SrCaTi2O6 (space group Cmmm), on the lattice of SrCaZr2O6
functional: DFT (r2SCAN)
average nearest-neighbor distance ⟨dNN⟩: 2.185 Å
mean distance d_avg of the 6 nearest atoms from the Ti site: 2.047 Å

ordered In0.5Ga0.5Se (space group #8)
functional: DFT-PBEsol
remark: doubtful: it includes the strain energy of another functional's geometry
formation energy per atom: -0.5 eV per atom

GaIn2As2Sb (space group #156)
functional: DFT-PBEsol
lattice parameter a: 4.308 Å
cell parameter along the c axis: 10.62 Å
volumetric mass density: 5.556 g/cc
average nearest-neighbor distance ⟨dNN⟩: 2.585 Å

Al4CuCdO8 (space group #216)
functional: MACE-MPA-0 (machine-learned potential)
remark: without LO-TO splitting
highest-frequency Γ mode without LO–TO splitting: 767 cm-1

AlAgS2 (space group #156)
functional: DFT-PBEsol
cell volume per atom: 18 A^3/atom
lab value: volume = 18.14 Å³/atom (diffraction)

Al2BiLaO6 (space group #155), under biaxial strain of +1% in the (0001) plane
functional: DFT-PBE
calculated smallest direct gap: 2.677 eV

ReMo2NbS8 (space group #156), +3% (0001) biaxial strain, out-of-plane dimension fixed
functional: rev-vdW-DF2
remark: doubtful
maximum local spin moment: 0.192 μ_B

Y5Sb3 (space group #193)
functional: DFT-PBEsol
density of states N(E) averaged over approximately EF ± 0.4 eV: 0.762 states/eV per atom

CSi4 (space group #166)
functional: GFN1-xTB (tight binding)
cell volume per atom: 17 A^3/atom

Al2In2P3Sb (space group #35), ordered, space group P2
functional: PET-MAD-S 1.6+D3(BJ) (machine-learned potential)
ΔE relative to the Cmm2 configuration: 1.187 meV per atom

Sn3GeSi2N8 (space group #6), under biaxial strain of +1.5% in the (001) plane
functional: DFT-PBE
E_strain: 3.756 meV per atom
mean in-plane stress (negative in compression): 3.007 GPa

baddeleyite-type TiO2 (space group #14)
functional: optB88-vdW
remark: doubtful
harmonic mean of the directional hole effective masses: 2.930 m_0
lab value: TiO2 (anatase, I41/amd): hole mass = 0.8 m_e

FePtNi (space group P3m1), +3% biaxial strain in the (0001) plane, other dimensions held
functional: optB86b-vdW
density of states N(E) averaged over approximately EF ± 0.2 eV: 0.997 states/eV per atom
average Fermi velocity: 3.524 10⁵ m/s
near-EF spin polarization: -61.70 %
maximum local spin moment: 2.868 μ_B
E_strain: 33.99 meV per atom
mean in-plane stress (negative in compression): 12.89 GPa

MgZnO2 (space group P3m1), +1.5% uniaxial strain along [0001]
functional: PBE0@PBE
calculated electronic band gap: 4.1 eV
lab value: MgZnO2 (alloy, P63mc): band gap = 4.5 eV (film)

15R-SiC (space group #160), under biaxial strain of -1.2% in the (0001) plane
functional: DFT (LDA)
me*: 0.35 m_0
lab value: unstrained SiC (15R, R3m): electron mass = 1 m_e

TaNb3N4 (space group C2)
functional: rVV10
remark: doubtful: the k-points may have missed a band edge, or a crossing of bands
me*: 0.50 m_0

alpha-InCuSe2, under biaxial strain of -0.75% in the (001) plane
functional: PET-OMat-S+D3(BJ) (machine-learned potential)
E_strain: 0.444 meV per atom
mean in-plane stress (negative in compression): -0.398 GPa

ReTiGe (space group #189), +2% uniaxial deformation along [11-20]
functional: DFT (r2SCAN)
calculated electronic band gap: 0.0 eV

ordered Ge0.75Sn0.25 (space group #115)
functional: DFT (r2SCAN)
remark: doubtful
density of states N(E) averaged over approximately EF ± 0.2 eV: 0.027 states/eV per atom

Cs2HgF4 (space group I4/mmm), +1.5% biaxial strain in the (001) plane
functional: B3LYP
calculated electronic band gap: 4.2 eV

W3SeO12 (space group Pmm2)
functional: DFT-PBE
volumetric mass density: 6.141 g/cc
average nearest-neighbor distance ⟨dNN⟩: 1.790 Å
lattice parameter a: 5.252 Å
length of lattice vector b: 10.51 Å
cell parameter along the c axis: 4.029 Å
mean distance d_avg of the 5 nearest atoms from the Se site: 1.759 Å

Ga2Ni3Sb2 (space group #12)
functional: DFT (r2SCAN)
remark: doubtful: it includes the strain energy of another functional's geometry
formation energy per atom: -0.2 eV per atom

ordered Mg0.5Zn0.5F2 (space group #113), under biaxial strain of +2% in the (001) plane
functional: DFT-PBE
E_strain: 3.485 meV per atom
mean in-plane stress (negative in compression): 2.694 GPa

anti-CdCl2-type Cs2O (space group #166), under biaxial strain of +2% in the (0001) plane
functional: DFT-PBEsol
wavenumber of the lowest-lying optical phonon at the Brillouin zone centre (negative if imaginary): 51.37 cm-1
mean electronic dielectric constant ε∞: 4.562
zero-frequency electronic refractive index (directional average): 2.136